Computed values

DFT (r2SCAN) run on hexagonal ordered Cd0.5Zn0.5O in No. 187 finished: volume per atom = 13.7 Å3/atom
DFT-PBEsol run on monoclinic ordered PdGe0.4Si0.6 in No. 12 finished: calculated density = 8.200 g/cm^3, ⟨d_NN⟩ = 2.433 Å, length of lattice vector a = 12.85 Å, cell parameter along the b axis = 3.881 Å, c-axis length = 6.727 Å, cell angle beta (conventional cell) = 113.1 deg
DFT (LDA) run on hexagonal Ag4Zr3Ge2 in No. 189 finished: lowest zone-centre optic mode frequency (negative when imaginary) = 82.62 cm⁻¹
EAM (force field) run on AgAl in P-6m2, +0.8% biaxial strain in the (0001) plane (remark: doubtful: it relaxed to a cell whose proportions differ from the given one's by over 8%) finished: volume per atom = 17.0 Å3/atom; vs experimental value: unstrained AgAl (R-3m): volume 17.18 Å³/atom (diffraction)
DFT-PBEsol run on Y2CH2 in I-4m2 finished: lowest zone-centre optic mode frequency (negative when imaginary) = 105.4 cm⁻¹
DFT-PBEsol run on rock-salt MnO (remark: not the ground state) finished: K_0 = 116 GPa; vs experimental value: bulk modulus 144 GPa (rocksalt (B1), Murnaghan fit, K' = 3.3, static compression)
TPSS run on orthorhombic CuSe finished: electronic density of states near the Fermi level (within about 0.4 eV) = 0.347 states/eV per atom
DFT (r2SCAN) run on triclinic Co2Na2SO6 in No. 2 finished: magnetic moment per atom = 0.00 μ_B/atom
PET-OMat-S+D3(BJ) (machine-learned potential) run on monoclinic InSc2Y3N6 in No. 10 finished: Voigt–Reuss–Hill shear modulus = 114.3 GPa, E_Hill = 280.7 GPa, Hill-averaged Poisson ratio = 0.228, longitudinal sound velocity v_l (polycrystalline) = 7.430 km/s, transverse wave speed c_T in a polycrystalline solid = 4.410 km/s, Debye temperature from elastic constants = 617.1 K
vdW-DF2 run on rhombohedral ordered Sn0.25Si0.25Ge0.5 in No. 160 (remark: doubtful) finished: electronic density of states near the Fermi level (within about 0.2 eV) = 0.098 states/eV per atom
revPBE run on NbFe6Ge6 in P6/mmm, spins alternating (0001) planes finished: volume per atom = 13.9 Å3/atom; vs experimental value: NbFe6Ge6 (P6/mmm): volume 13.40 Å³/atom (diffraction)
GFN1-xTB (tight binding) run on WSSe in R3m finished: theoretical bandgap energy = 1.52 eV; vs experimental value: WSSe (R3m): optical gap 1.84 eV (film, 1 layer, photoluminescence band centre)
PBE+D3(BJ) run on hexagonal ordered W0.25Mo0.75Se2 in No. 187, uniaxial [1-100] strain of +1% (remark: without LO-TO splitting) finished: maximum zone-center phonon frequency (no LO-TO splitting) = 349 cm⁻¹
r²SCAN+D3(BJ)-ATM+SOC run on trigonal Bi2S in No. 164 finished: electronic density of states near the Fermi level (within about 0.4 eV) = 0.308 states/eV per atom
PBE0@PBE run on rhombohedral AlGaO3 in No. 161, uniaxial [0001] strain of +0.8% finished: theoretical bandgap energy = 6.38 eV; vs experimental value: AlGaO3 (alloy, R-3c): band gap 6.45 eV (film, XPS energy-loss onset)
DFT (LDA) run on Co3InN in Pm-3m, spins alternating (111) planes finished: electronic density of states near the Fermi level (within about 0.4 eV) = 1.063 states/eV per atom, highest spin moment of any atom = 0.498 μB
DFT-PBEsol run on orthorhombic ordered Hf0.5Ti0.5O2 in No. 31, uniaxial [010] strain of +1.5% finished: theoretical bandgap energy = 3.41 eV; vs experimental value: Hf0.5Ti0.5O2 (orthorhombic, Pbcn): optical gap 3.42 eV (film, as deposited, indirect allowed transition, XPS Hf:Ti 0.48:0.52, optical absorption)
PET-OMAD-S+D3(BJ) (machine-learned potential) run on monoclinic SnGaAlCd3O8 in No. 8 finished: volume per atom = 12.3 Å3/atom
DFT-PBEsol run on orthorhombic TaSbO5 in No. 65 finished: Debye temperature from elastic constants = 427.0 K
PET-OMat-S (machine-learned potential) run on orthorhombic RuNiPtSi6 in No. 44 finished: volume per atom = 14.9 Å3/atom
DFT (LDA) run on rhombohedral WNaO2 in No. 166 finished: electronic density of states near the Fermi level (within about 0.2 eV) = 0.215 states/eV per atom, mean Fermi speed = 7.369 10⁵ m/s
DFT (r2SCAN) run on orthorhombic HfAl2BaO6 in No. 44 (remark: doubtful: it includes the strain energy of another functional's geometry) finished: enthalpy of formation = -3.24 eV per atom
PET-OMAD-S (machine-learned potential) run on Li2TaNbO6 in R3, +2% uniaxial strain along [0001] finished: energy difference ΔE with respect to the unstrained lattice = 2.687 meV per atom, uniaxial stress (tension positive) = 4.071 GPa
PBE+D3(BJ) run on SbNbTe4 in P-6m2 finished: volume per atom = 27.4 Å3/atom
DFT-PBEsol run on cubic PbCsBr3 finished: volume per atom = 40.7 Å3/atom; vs experimental value: volume 40.45 Å³/atom (diffraction)
DFT-PBE run on orthorhombic CuBe3O4 in No. 38 finished: volume per atom = 8.5 Å3/atom
DFT-PBEsol run on InN finished: length of lattice vector a = 3.540 Å, c-axis length = 5.721 Å, calculated density = 6.889 g/cm^3, ⟨d_NN⟩ = 2.159 Å; vs experimental value: a = 3.548, c = 5.703 Å, density 6.88 g/cm³ (wurtzite, 300 K)
PBE+D3(BJ) run on tetragonal SbI2 in No. 139 finished: calculated density = 6.447 g/cm^3, ⟨d_NN⟩ = 3.294 Å, length of lattice vector a = 3.740 Å, c-axis length = 13.83 Å, ⟨d⟩ from the Sb site to its 8 NNs = 3.294 Å
GLLB-SC run on GaIn5Se6, sheet, biaxially strained in plane by +0.75% finished: electron band mass = 0.20 m_0
DFT-PBE run on rhombohedral ordered SnS0.5Se0.5 in No. 166, (11-20) biaxial strain, ε = -0.5% (remark: without LO-TO splitting) finished: maximum zone-center phonon frequency (no LO-TO splitting) = 181 cm⁻¹
optB88-vdW run on GeS, sheet, cell parameters taken from GeSe finished: ionisation energy = 5.45 eV
HSE03 run on tetragonal SnTiS4 in No. 82, uniaxial [001] strain of +3%, laterally clamped finished: theoretical bandgap energy = 1.64 eV